Measurements on BaGa2GeSe6 (alloy, R3) find a band gap of 2.22 eV. We ran G0W0 from r²SCAN on BaGa2GeSe6 [P1] and found that its theoretical fundamental band gap from G₀W₀ is 3.20 eV. As measured, Tl2SnAs2Se6 (P-3) has a band gap of 1.08 eV (powder, diffuse reflectance). We ran G0W0 from r²SCAN on Tl2SnAs2Se6 [P-3] and found that its theoretical fundamental band gap from G₀W₀ is 1.13 eV. When BaGa2As2 [P21/c] is calculated with G0W0 from r²SCAN, the theoretical fundamental band gap from G₀W₀ is 1.87 eV. We ran G0W0 from r²SCAN on RbSbF5 [P1] and found that its theoretical fundamental band gap from G₀W₀ is 7.26 eV. When HgCd4S5 [R3m] is calculated with G0W0 from r²SCAN, the theoretical fundamental band gap from G₀W₀ is 1.63 eV. When BePbP2 [I-42d] is calculated with G0W0 from r²SCAN, the theoretical fundamental band gap from G₀W₀ is 0.80 eV. When NaPF6 [Fm-3m] is calculated with G0W0 from r²SCAN, the theoretical fundamental band gap from G₀W₀ is 13.61 eV. When scheelite CaWO4 is calculated with G0W0 from r²SCAN, the theoretical fundamental band gap from G₀W₀ is 6.53 eV. We ran G0W0 from r²SCAN on CdC4N2H14Br4 [P21/c] and found that its theoretical fundamental band gap from G₀W₀ is 5.04 eV. When Mg2ZnO3 [Cmc21] is calculated with G0W0 from r²SCAN, the theoretical fundamental band gap from G₀W₀ is 5.35 eV. When Ba2SiTe4 [P21/m] is calculated with G0W0 from r²SCAN, the theoretical fundamental band gap from G₀W₀ is 2.34 eV. We ran G0W0 from r²SCAN on Mg3MoO6 [R3] and found that its theoretical fundamental band gap from G₀W₀ is 4.50 eV. We ran G0W0 from r²SCAN on SbS2 [C2/m] and found that its theoretical fundamental band gap from G₀W₀ is 1.64 eV. We ran G0W0 from r²SCAN on Sc2Br3 [C2/m] and found that its theoretical fundamental band gap from G₀W₀ is 1.37 eV. We ran G0W0 from r²SCAN on AlAs3O6 [Cmc21] and found that its theoretical fundamental band gap from G₀W₀ is 5.56 eV. We ran G0W0 from r²SCAN on NaAlTe3 [P21/c] and found that its theoretical fundamental band gap from G₀W₀ is 1.90 eV. When Ge3As2Te6 [R-3m] is calculated with G0W0 from r²SCAN, the theoretical fundamental band gap from G₀W₀ is 0.21 eV. Experimentally, GaAs (phase not stated) has a band gap of 1.4 eV (cesiated surface). When wurtzite GaAs [P63mc] is calculated with G0W0 from r²SCAN, the theoretical fundamental band gap from G₀W₀ is 1.55 eV. When Sr3In2P4 [Pnnm] is calculated with G0W0 from r²SCAN, the theoretical fundamental band gap from G₀W₀ is 1.54 eV. We ran G0W0 from r²SCAN on NaAsF6 [Fm-3m] and found that its theoretical fundamental band gap from G₀W₀ is 11.68 eV. When TlF [Pm-3m] is calculated with G0W0 from r²SCAN, the theoretical fundamental band gap from G₀W₀ is 2.68 eV. We ran G0W0 from r²SCAN on Nd3TaO4Cl6 [P63/m] (remark: 4f levels left out) and found that its theoretical fundamental band gap from G₀W₀ is 6.28 eV. We ran G0W0 from r²SCAN on CaPdF4 [I4/mcm] and found that its theoretical fundamental band gap from G₀W₀ is 4.91 eV. We ran G0W0 from r²SCAN on Ga2SeS [P-3m1] and found that its theoretical fundamental band gap from G₀W₀ is 2.60 eV. We ran G0W0 from r²SCAN on Ge3Sb4O12 [I-43d] and found that its theoretical fundamental band gap from G₀W₀ is 5.60 eV. In the lab, GaN (P63mc) shows a band gap of 3.4 eV (2H). When wurtzite GaN is calculated with G0W0 from r²SCAN, the theoretical fundamental band gap from G₀W₀ is 3.50 eV. We ran G0W0 from r²SCAN on Al2GeSe [P-4m2] and found that its theoretical fundamental band gap from G₀W₀ is 1.49 eV. When SrSnO2 [Pmmn] is calculated with G0W0 from r²SCAN, the theoretical fundamental band gap from G₀W₀ is 2.43 eV. We ran G0W0 from r²SCAN on delta′-SrSiO3 and found that its theoretical fundamental band gap from G₀W₀ is 7.85 eV. We ran G0W0 from r²SCAN on KZn(HPO4)(H2PO4)·H2O [P-1] and found that its theoretical fundamental band gap from G₀W₀ is 8.26 eV. We ran G0W0 from r²SCAN on Ga4GeSb2Te [I-42m] and found that its theoretical fundamental band gap from G₀W₀ is 0.92 eV. We ran G0W0 from r²SCAN on LaMgH5 [Cmcm] and found that its theoretical fundamental band gap from G₀W₀ is 3.06 eV.